First-principles data

HSE06 predicts that Al$_{2}$ZrO$_{5}$ (Cmcm) has a transverse elastic wave velocity in the polycrystal of 4.258 km/s and a Debye temperature derived from elastic moduli of 635.0 K.
r²SCAN gives SbInO3 (Pnma) a transverse elastic wave velocity in the polycrystal of 2.891 km/s and a Debye temperature derived from elastic moduli of 403.8 K.
MACE-MPA-0 (machine-learned potential) gives HgZnSn$_{2}$Sb$_{4}$ (Ama2) a transverse elastic wave velocity in the polycrystal of 1.376 km/s and a Debye temperature derived from elastic moduli of 142.4 K.
LDA gives Li$_{2}$InGaSe$_{4}$ (I$\bar{4}$2m) a transverse elastic wave velocity in the polycrystal of 1.844 km/s and a Debye temperature derived from elastic moduli of 216.2 K.
EAM (force field) predicts that ZrTaCoNi$_{3}$ (Cc) has a transverse elastic wave velocity in the polycrystal of 2.514 km/s and a Debye temperature derived from elastic moduli of 355.1 K.
Experimentally, SnSb (rhombohedral, incommensurately modulated superlattice, R-3m) has a Debye temperature of 208 K (calorimetric, specific heat). BEEF-vdW gives NaCl-type tin antimonide a transverse elastic wave velocity in the polycrystal of 1.906 km/s and a Debye temperature derived from elastic moduli of 202.2 K.
PET-OMat-S (machine-learned potential) gives InPd4BiSb2 (Cc) a transverse elastic wave velocity in the polycrystal of 1.565 km/s and a Debye temperature derived from elastic moduli of 189.4 K.
PET-MAD-S 1.6+D3(BJ) (machine-learned potential) gives Sr$_{4}$As$_{2}$ClBr (P$\bar{1}$) a transverse elastic wave velocity in the polycrystal of 2.417 km/s and a Debye temperature derived from elastic moduli of 253.7 K.
r²SCAN gives NiAs-type zirconium monotelluride (P6$_{3}$/mmc) a transverse elastic wave velocity in the polycrystal of 2.787 km/s and a Debye temperature derived from elastic moduli of 318.9 K.
PBEsol predicts that Pt2CoAl4 (P4/mmm) has a transverse elastic wave velocity in the polycrystal of 2.599 km/s and a Debye temperature derived from elastic moduli of 354.6 K.
r²SCAN gives TiCrSb (Pnma) (remark: doubtful) a transverse elastic wave velocity in the polycrystal of 2.612 km/s and a Debye temperature derived from elastic moduli of 329.3 K.
PBEsol predicts that EuCo$_{4}$P$_{3}$ (P4/mmm) has a transverse elastic wave velocity in the polycrystal of 3.294 km/s and a Debye temperature derived from elastic moduli of 460.1 K.
PBEsol predicts that BaZrHf$_{2}$O$_{7}$ (C2) has a transverse elastic wave velocity in the polycrystal of 2.903 km/s and a Debye temperature derived from elastic moduli of 410.0 K.
PBEsol predicts that WCo$_{8}$ (I4/mmm) has a transverse elastic wave velocity in the polycrystal of 3.349 km/s and a Debye temperature derived from elastic moduli of 503.6 K.
r²SCAN predicts that Ni$_{4}$Ag$_{5}$ (I4/mmm) has a transverse elastic wave velocity in the polycrystal of 2.098 km/s and a Debye temperature derived from elastic moduli of 288.8 K.
r²SCAN gives Cr$_{3}$Cu (Cmmm) a transverse elastic wave velocity in the polycrystal of 3.433 km/s and a Debye temperature derived from elastic moduli of 509.3 K.